[r²SCAN+U] V2NiTe2O10 (P-1): formation energy = -1.74 eV/atom
[r2SCAN] Cu2HgGeTe3S (Cm): formation energy = -0.19 eV/atom
[r2SCAN] Ta54B (P4/mmm), treated as non-magnetic: formation energy = 0.00 eV/atom
[r²SCAN+rVV10] chalcopyrite MgSnAs2 (I-42d): formation energy = -0.40 eV/atom
[HSE06] Sn2Ni5Li5O12 (C2): formation energy = -1.69 eV/atom
[PBEsol] Ru3Ge (P4/mmm): formation energy = 0.00 eV/atom
[r²SCAN+rVV10] BaCu2S2 (Pnma): formation energy = -1.15 eV/atom
[r²SCAN+rVV10] Ga2O3 (Cc): formation energy = -1.95 eV/atom [measured: Ga2O3 (C2/m): formation enthalpy -2.24 eV/atom (298 K)]
[r2SCAN] arsenopyrite-type FeAsTe: formation energy = -0.12 eV/atom
[r2SCAN] Ni2YSrP2 (P63/mmc): formation energy = -1.16 eV/atom
[r2SCAN] Ga2TlSc5 (I4/mcm): formation energy = -0.55 eV/atom
[r2SCAN] L12 niobium trialuminide: formation energy = -0.32 eV/atom [measured: NbAl3 (I4/mmm): formation enthalpy -28.4 kcal/mol, or -0.308 eV/atom (298 K)]
[r2SCAN] Zn6Ru (Fm-3m): formation energy = -0.16 eV/atom
[r2SCAN] Al4CON2 (I-42m): formation energy = -1.51 eV/atom
[r2SCAN] In6PtGe2O9 (Fm-3m): formation energy = -1.63 eV/atom
[r²SCAN+rVV10] Ni2Te4I (C2): formation energy = -0.17 eV/atom
[HSEsol] Sn8MnBa15Te24 (P1): formation energy = -1.33 eV/atom
[r²SCAN+rVV10] copper zinc tin selenide (I-42m): formation energy = -0.46 eV/atom [measured: Cu2ZnSnSe4 (I-4): formation enthalpy -392 kJ/mol (calorimetry of direct synthesis from the elements)]
[r²SCAN+rVV10] V3GeC (Cmcm): formation energy = -0.56 eV/atom
[r2SCAN] Ag2Mg2Li (Cmcm): formation energy = -0.18 eV/atom
[r2SCAN] benitoite (TiBaSi3O9): formation energy = -3.20 eV/atom
[r2SCAN] Pb3Mo15Se19 (P21/m): formation energy = -0.60 eV/atom
[r²SCANh] pyrite-type platinum diantimonide (Pa-3): formation energy = -0.59 eV/atom [measured: formation enthalpy -159.6 kJ/mol (powder, high-temperature direct synthesis calorimetry)]
[r2SCAN] AuBe5-type Ni5Zr (F-43m): formation energy = -0.30 eV/atom [measured: formation enthalpy -210 kJ/mol]